r2SCAN gives InSc6YN8 in C2/m (+1% (001) biaxial strain) a lattice constant a of 10.36 Å, a length of lattice vector b of 4.643 Å, a c lattice constant of 9.102 Å, a theoretical density of 4.970 g/cm^3, an average nearest-neighbor distance of 2.250 Å and a shortest In–neighbor distance in the first coordination shell of 2.247 Å.
PBEsol predicts that Ru3PtPdNi7 in Pmmm (on the lattice of Fe3PtPdNi7) has an electronic DOS in a window of about ±0.4 eV centered on the Fermi energy of 1.674 states/eV per atom.
PET-MAD-S 1.6 (machine-learned potential) predicts that Ca2AlGaN2 in Ima2 has a K_0 of 81 GPa.
v2-sregTM gives ordered LaMg2.5Zn1.5 in C2 a calculated energy band gap of 0.00 eV.
r2SCAN predicts that Ga2MoTa2 in P4/mbm has an atomic volume of 16.0 Å^3/atom.
HSE06+D3(BJ) predicts that ordered HfSSe0.75Te0.25 in P3m1 has a calculated energy band gap of 0.00 eV.
TASK gives Sn2MgCl6 in C2/m an effective mass of electrons of 0.76 m₀.
LDA gives AlPt6Zr in P4/mmm an electronic DOS in a window of about ±0.2 eV centered on the Fermi energy of 0.513 states/eV per atom.
HSE06 gives AlMg2SbN4 in Pmn21 (-1.5% [001] uniaxial strain) a lattice constant a of 6.500 Å, a length of lattice vector b of 5.864 Å, a c lattice constant of 5.197 Å, a theoretical density of 4.248 g/cm^3, an average nearest-neighbor distance of 1.941 Å and a shortest Mg–neighbor distance in the first coordination shell of 2.050 Å.
SCAN+rVV10 predicts that NbInF5 in Imma has a calculated energy band gap of 0.00 eV.
r2SCAN+rVV10 gives Al6AgNiPt2 in P3m1 an atomic volume of 15.6 Å^3/atom.
r2SCAN predicts that Cd2As3I in C2/c (-1% biaxial strain in the (010) plane) has a longest center-to-vertex distance in the Cd coordination polyhedron of 3.012 Å and a strain perpendicular to the (010) plane of 0.892 %.
HSE06 predicts that GeHfO3 in Pm-3m (at 12 GPa) has a calculated lowest direct band-gap energy E_dir of 2.866 eV.
BEEF-vdW predicts that LiSc2BiO6 in R3 (-0.75% biaxial strain in the (0001) plane) has a strain energy E_s of 1.235 meV per atom and a direction-averaged in-plane stress σ_ip (positive for tension) of -1.892 GPa.
PBEsol gives Al4Cu5 in I4/mmm an electronic DOS in a window of about ±0.2 eV centered on the Fermi energy of 0.338 states/eV per atom.
vdW-DF-cx gives Ni2PdPtMn2 in P4/mmm (at 4 GPa) a net magnetization of 1.46 Bohr magnetons per atom.
rev-vdW-DF2 predicts that SnC2O4 (tin(II) oxalate) in C2/c (-1% (001) biaxial strain) (remark: doubtful) has an effective mass of electrons of 4.07 m₀.
LAK gives RuRbS2 in C2/c (remark: doubtful: it includes the strain energy of another functional's geometry) a ΔE_f of -0.88 eV atom⁻¹.
vdW-DF-cx gives C-type lutetium pyrosilicate (+3.38% shear, axes [001] and [010]) a calculated energy band gap of 4.71 eV. Experimentally, unstrained Lu2Si2O7 (C2/m) has an optical gap of 7.15 eV (10 K, exciton peak in synchrotron VUV luminescence excitation).
BLYP+D3(BJ) gives Zn3SSeTe in Imm2 a K_0 of 57 GPa.
rev-vdW-DF2 gives CuZrF6 in I4/m a largest single-site spin moment (m_max) of 0.775 μ_B and a total-energy difference E − E_P-3 of -71.86 meV per atom.
HSE12 predicts that AlIr7 in I4/mmm has a calculated energy band gap of 0.00 eV.
PBEsol gives SnCa6Sr6Si5 in P-6 (-0.75% (0001) biaxial strain) an atomic volume of 29.8 Å^3/atom.
PBEsol gives NbTiCr2N4 in Cm an atomic volume of 9.2 Å^3/atom.